Computed values

* orthorhombic MoTe₂ in #31, no spin: DFT (r2SCAN) cell volume per atom 27.6 Å³ per atom [experimental value: MoTe2 (P63/mmc): volume 24.96 Å³/atom (diffraction)]
* rhombohedral CaSb₂Te₄ in #166: AMSET (on HSE06's bands) μ_n (photodiode) 264.3 cm2/V·s, hole mobility in the photodiode 96.6 cm2/V·s
* trigonal LiZr₃Te₆ in #164: rev-vdW-DF2 formation energy -0.94 eV atom⁻¹
* rhombohedral Ba₈Pt₃P in #166: r²SCAN+rVV10 cell volume per atom 45.8 Å³ per atom